Ga<sub>3</sub>NO<sub>3</sub> (space group P6<sub>3</sub>/m, #176) / DFT-PBEsol / V/N 13 Å³/atom
Ge<sub>2</sub>SiN<sub>4</sub> (space group P2<sub>1</sub>/m, #11) / PET-MAD-S 1.6 (machine-learned potential) / V/N 12 Å³/atom
NbBi2O6 (space group Pbca), at 20 GPa / CHGNet 0.3.0 (machine-learned potential) / V/N 12 Å³/atom; vs observed: NbBi2O6 (Pbca) at ambient pressure: volume = 13.63 Å³/atom (295 K, diffraction)
tetragonal WO<sub>3</sub> (space group P4/ncc, #130) / PET-MAD-S 1.6 (machine-learned potential) / V/N 14 Å³/atom; vs observed: volume = 13.74 Å³/atom (diffraction)
Pb<sub>2</sub>TaCGe<sub>2</sub> (space group P3m1, #156) / DFT-PBE / V/N 23 Å³/atom
wurtzite CdO (space group P63mc) / DFT-PBE / V/N 17 Å³/atom; vs observed: CdO (Fm-3m): volume = 12.95 Å³/atom (diffraction)
NaCl-type ScS / CHGNet 0.3.0 (machine-learned potential) / V/N 18 Å³/atom; vs observed: volume = 17.23 Å³/atom (diffraction)
β-PbO2 (space group P42/mnm) / DFT-PBE / V/N 15 Å³/atom; vs observed: volume = 13.87 Å³/atom (diffraction)
Te<sub>2</sub>MoO<sub>9</sub> (space group P-3m1, #164) / DFT-PBEsol / V/N 14 Å³/atom
B<sub>5</sub>P<sub>3</sub>As<sub>2</sub> (space group R3m, #160) / DFT-PBEsol / V/N 12 Å³/atom
Sn<sub>2</sub>CoNi<sub>5</sub> (space group Amm2, #38), P = 5 GPa / DFT-PBEsol / V/N 12 Å³/atom
CdI2-type HfS<sub>2</sub>, (0001) plane strained biaxially by -3% / PBE+D3(BJ) / V/N 20 Å³/atom
SiGe (space group P6<sub>3</sub>/mmc, #194) / DFT (LDA) / V/N 17 Å³/atom
OsTaBi<sub>2</sub>O<sub>8</sub> (space group I-4, #82) / DFT-PBE / V/N 14 Å³/atom
TaNbC2 (space group R-3m), +2.25% uniaxial strain along [0001] / DFT-r2SCAN / V/N 11 Å³/atom
PtRu3GeSi3 (space group Pm) / MACE-MPA-0 (machine-learned potential) / V/N 14 Å³/atom